Computed values

Formula & Space group & Case & Theory & Remark & Result & measured \\
\hline
anatase TiO2 with 1 Sc for Ti and 1 P for Ti in 8 formula units & - & lowest arrangement found, stress-free, space group Cm, the ideal anatase cell's axes a ≤ b & LDA & not checked against measurements & a 3.580 Å; cell length b 3.722 Å; c lattice parameter 9.881 Å; cell volume divided by the number of formula units 32.92 Å³ & - \\
layered hexagonal Al0.83Sc0.17N held planar, containing substitutional oxygen on 6.25% of anion sites compensated by vacancies on 2.08% of cation sites & - & zero external stress, random alloy modelled by one Al39Sc8N45O3 SQS & r2SCAN+rVV10 & not checked against measurements & lattice constant a 3.359 Å; c-axis lattice constant 4.202 Å & - \\
CaAuGa & #62 & lattice parameters b < a < c & r²SCAN & - & a 7.296 Å; b-axis length 4.545 Å; c lattice constant 7.671 Å & a = 7.282, b = 4.542, c = 7.733 Å (diffraction, on the paper's own axes) \\
zinc-blende-structured Ga0.75Sc0.25N with 2.08 compensating cation vacancies per 100 cation sites and 2.08 compensating N vacancies per 100 N sites & - & zero external stress, random alloy modelled by one Ga35Sc12N47 SQS & PBEsol & - & lattice constant a 4.601 Å & - \\
anatase TiO2 supercell of 8 formula units with 1 Ti replaced by Bi and 1 H added interstitially & - & lowest-energy configuration found, zero stress, space group P1, axes of the ideal anatase cell with a ≤ b & LDA & not checked against measurements & a 3.714 Å; cell length b 3.717 Å; c lattice parameter 10.290 Å; cell volume divided by the number of formula units 35.51 Å³; maximum lattice angle deviation from 90° 1.4 ° & - \\
wurtzite Al0.75Sc0.25N with substitutional Zn (8.33% of cations) and substitutional O (8.33% of anions) & - & zero external stress, random alloy modelled by one Al32Sc12Zn4N44O4 SQS & r2SCAN+rVV10 & not checked against measurements & lattice constant a 3.227 Å; c-axis lattice constant 5.016 Å & - \\
wurtzite-type AlN with magnesium substituted on 8.33% and titanium on 8.33% of the cation sites & - & zero external stress, random alloy modelled by one Al40Mg4Ti4N48 SQS & HSE06 & not checked against measurements & lattice constant a 3.148 Å; c-axis lattice constant 4.975 Å & - \\
wurtzite Al0.75Sc0.25N with substitutional Ti (8.33% of cations) and substitutional C (8.33% of anions) & - & zero external stress, random alloy modelled by one Al32Sc12Ti4C4N44 SQS & r2SCAN+rVV10 & not checked against measurements & lattice constant a 3.262 Å; c-axis lattice constant 4.960 Å & - \\
wurtzite-type AlN with zinc substituted on 4.17% and germanium on 4.17% of the cation sites & - & zero external stress, random alloy modelled by one Al44Zn2Ge2N48 SQS & LDA & not checked against measurements & lattice constant a 3.093 Å; c-axis lattice constant 4.965 Å & - \\
Al0.67Sc0.33N in the flat-layer P6_3/mmc-type hexagonal structure (planarity imposed), 8.33% of cation sites occupied by B & - & on a wurtzite-phase (0001) template at -1% epitaxial strain, single quasirandom Al28Sc16B4N48 supercell & LDA & not checked against measurements & lattice constant a 3.197 Å; c-axis lattice constant 4.557 Å & - \\
Ga0.75Sc0.25N in the flat-layer P6_3/mmc-type hexagonal structure (planarity imposed), 25% of cation sites occupied by Al & - & zero external stress, random alloy modelled by one Ga24Sc12Al12N48 SQS & PBEsol & - & lattice constant a 3.414 Å; c-axis lattice constant 4.449 Å & - \\
layered hexagonal (held flat) AlN with Ca on 25% of the cation sites and Ti on 25% of the cation sites & - & stress-free, one quasi-random Al24Ca12Ti12N48 cell & r2SCAN+rVV10 & not checked against measurements & lattice constant a 3.505 Å; c-axis lattice constant 4.385 Å & - \\